gallium(III) nitride, neutral V_N, 36-atom simulation cell, Ga-rich chemical potentials | DFT (PBEsol) (remark: doubtful: it includes the strain energy of another functional's geometry) | formation enthalpy: 2.7 eV
B1 calcium telluride | DFT (PBEsol) | atomic volume: 31 A^3/atom; vs lab value: volume 31.93 Å³/atom (diffraction)
B1 potassium iodide(0 0 1) surface, 18.0-Å-thick slab | LAK (remark: doubtful: it includes the strain energy of another functional's geometry) | specific surface energy: 0.1 J/m2; vs lab value: surface energy 0.139 J/m² ((001) face, extrapolated to 0 K, cleavage or contact angle)
InGaAs2(1 0 0) surface in Pmn21, No. 31, 12.4-Å-thick slab | r2SCAN meta-GGA | conduction band minimum below the vacuum level: 4.0 eV
zinc telluride, (10-10) slab, about 11 Å thick, with selenium in place of the outermost tellurium | DFT (PBEsol) | computed direct band gap: 1.510 eV
Sc4InN5 in C2/m, No. 12 | DFT (PBEsol) | softest optical mode frequency at q = 0 (negative if unstable): 127.5 cm^-1
samarium in R-3m, No. 166 | WC | magnetic moment: 6.5 μ_B/atom
K5Cl3Br2 in C2/m, No. 12, neutral Br_Cl (site 2 of 2), 30 atoms per supercell | PBE+D3(BJ) | computed widest band gap in the vicinity of the Fermi level: 4.488 eV | computed energy gap between occupied and unoccupied states: 4.488 eV
PtNiGe2 in Pmc21, No. 26 | DFT (PBEsol) | electronic density of states near the Fermi level (within about 0.2 eV): 0.278 states/eV per atom
α-magnesium hydride(0 0 1) surface, 15.0-Å-thick slab | r2SCAN meta-GGA (remark: doubtful: it includes the strain energy of another functional's geometry) | specific surface energy: 0.8 J/m2
Ga10Sb7PAs2 in Pm, No. 6 | DFT (PBEsol) | ΔE_mix vs. R3m Ga5P4As and R3m Ga5Sb4As: 17.49 meV per atom
B2AlAsSb2 in P3m1, neutral Sb-on-As antisite, 24-atom cell, from the pure elements | DFT (PBE) (remark: doubtful: it includes the strain energy of another functional's geometry) | formation enthalpy: 1.6 eV
TlVC2 in R3m, No. 160 | DFT (PBEsol) | computed band gap E_g: 0.3 eV
gallium(III) phosphide(1 1 0) surface, 9.7-Å-thick slab | HSE06@PBE | computed band gap E_g: 1.7 eV; vs lab value: bulk GaP (F-43m): band gap 2.26 eV (approximate)
FeCo4 in C2/m, No. 12 | SevenNet-0 (machine-learned potential) | E_form: 0.0 eV/atom
2H-tungsten telluride in P63/mmc, No. 194 | rev-vdW-DF2 | lattice parameter a: 3.536 Å | length of lattice vector c: 14.11 Å
wurtzite ZnS in P63mc, (11-20) surface, 5.8 Å film | DFT (PBE) | average distance from each atom to its closest neighbor: 2.292 Å | film thickness measured between the outermost atomic centers: 4.061 Å | shortest interatomic distance: 2.262 Å
TiCrC2 in R-3m, No. 166 | DFT-LDA | electronic density of states near the Fermi level (within about 0.2 eV): 0.487 states/eV per atom | average Fermi velocity: 2.862 10⁵ m/s
delta-hafnium mononitride, O_N, 1 in every 16 substituted | DFT (PBEsol) | lattice parameter a: 4.499 Å | mean dopant–neighbour distance over the 6 closest atoms: 2.338 Å | relative variation of the volume per atom: 0.156 %
Al4InGaTe3Se3, freestanding sheet | revPBE (remark: doubtful: it includes the strain energy of another functional's geometry) | mixing energy relative to isostructural In5GaTe3Se3 and Al5GaTe3Se3 sheets: -3.866 meV per atom
In2Al3P2As3 in R3m, (11-20) surface, 8.1 Å film | DFT (PBEsol) | specific surface energy: 0.7 J/m2
ferroelectric sodium nitrite(1 1 0) surface, 12.1-Å-thick slab | MACE-MPA-0 (machine-learned potential) | specific surface energy: 0.2 J/m2
Zn5S3Te2(1 0 0) surface in C2, No. 5, 8.9-Å-thick slab | DFT (PBEsol) | average distance from each atom to its closest neighbor: 2.317 Å | film thickness measured between the outermost atomic centers: 8.902 Å | shortest interatomic distance: 2.144 Å
Co2Ni2SiGe in Pm | SevenNet-l3i5 (machine-learned potential) | E_form: -0.4 eV/atom
tetragonal WSi2 in I4/mmm, (001) surface, 3.9 Å film | DFT (PBEsol) | electronic density of states near the Fermi level (within about 0.2 eV): 1.097 states/eV per atom
molybdenum disilicide, (001) slab, ca. 8 Å thick | rSCAN | electronic density of states near the Fermi level (within about 0.2 eV): 0.376 states/eV per atom
AgBiS2 in R-3m | DFT (PBEsol) | computed direct band gap: 1.111 eV
Li4RhH4 in I4/m, (001) surface, 4.1 Å film | DFT (PBEsol) | film thickness measured between the outermost atomic centers: 2.026 Å | shortest interatomic distance: 1.703 Å
Hf3NbN4 in Pm-3m, No. 221, O_N (next to 6 Hf), 1 in every 16 substituted | DFT (PBE) | electronic density of states near the Fermi level (within about 0.4 eV): 0.370 states/eV per atom
hafnium orthosilicate(1 1 0) surface in I41/amd, No. 141, 4.6-Å-thick slab | DFT-LDA | average distance from each atom to its closest neighbor: 1.715 Å | film thickness measured between the outermost atomic centers: 4.183 Å | shortest interatomic distance: 1.629 Å
Si3GeSn2(1 0 0) surface in I-4m2, No. 119, slab thickness 8.3 Å, H-passivated | DFT (PBEsol) | film thickness t between the outermost non-hydrogen atom centers: 6.259 Å | shortest distance between non-H atoms: 2.392 Å
Fe3SSe2 in P3m1, No. 156, freestanding sheet, number of layers: 1 | PBE+D3(BJ) (remark: doubtful) | WF: 4.6 eV